Simulation summary

hybrid DFT (HSE06) run on Rb₃Ca₂VMo₂O₁₂ in C2/c, no. 15, temperature: 300 finished: largest eigenvalue of the κ_l tensor at 300 K (HSE06 + BTE) = 0.61 W/m·K, κ_L,avg (300 K, isotopically pure, BTE, HSE06) = 0.56 W/m·K, four-phonon scattering fraction for heat-carrying phonons at 300 K (BTE, HSE06) = 28.4 %, Λ_50 at 300 K (phonon BTE, HSE06) = 4.9 nm, a-axis lattice thermal conductivity at 300 K (BTE, HSE06) = 0.58 W/m·K, HSE06 phonon thermal conductivity in the b direction at 300 K from Boltzmann transport theory = 0.54 W/m·K
hybrid DFT (HSE06) run on LaTaO₄ (lanthanum tantalate) in P2₁/c, no. 14, temperature: 300 finished: largest eigenvalue of the κ_l tensor at 300 K (HSE06 + BTE) = 1.52 W/m·K, κ_L,avg (300 K, isotopically pure, BTE, HSE06) = 1.34 W/m·K, four-phonon scattering fraction for heat-carrying phonons at 300 K (BTE, HSE06) = 13.6 %, Λ_50 at 300 K (phonon BTE, HSE06) = 5.6 nm, a-axis lattice thermal conductivity at 300 K (BTE, HSE06) = 1.17 W/m·K, HSE06 phonon thermal conductivity in the b direction at 300 K from Boltzmann transport theory = 1.52 W/m·K
hybrid DFT (HSE06) run on BaSnIr2O6 in C2/m, temperature: 300 finished: largest eigenvalue of the κ_l tensor at 300 K (HSE06 + BTE) = 18.31 W/m·K, κ_L,avg (300 K, isotopically pure, BTE, HSE06) = 12.18 W/m·K, four-phonon scattering fraction for heat-carrying phonons at 300 K (BTE, HSE06) = 6.9 %, Λ_50 at 300 K (phonon BTE, HSE06) = 28.3 nm, a-axis lattice thermal conductivity at 300 K (BTE, HSE06) = 18.30 W/m·K, HSE06 phonon thermal conductivity in the b direction at 300 K from Boltzmann transport theory = 14.72 W/m·K
hybrid DFT (HSE06) run on zinc-blende ZnSe in F-43m, temperature: 300 finished: largest eigenvalue of the κ_l tensor at 300 K (HSE06 + BTE) = 19.20 W/m·K, κ_L,avg (300 K, isotopically pure, BTE, HSE06) = 20.41 W/m·K, four-phonon scattering fraction for heat-carrying phonons at 300 K (BTE, HSE06) = 16.0 %, Λ_50 at 300 K (phonon BTE, HSE06) = 103.6 nm, a-axis lattice thermal conductivity at 300 K (BTE, HSE06) = 19.20 W/m·K, HSE06 phonon thermal conductivity in the b direction at 300 K from Boltzmann transport theory = 19.20 W/m·K [lab value: thermal conductivity = 17.31 W/(m K) (295 K, photopyroelectric diffusivity and effusivity)]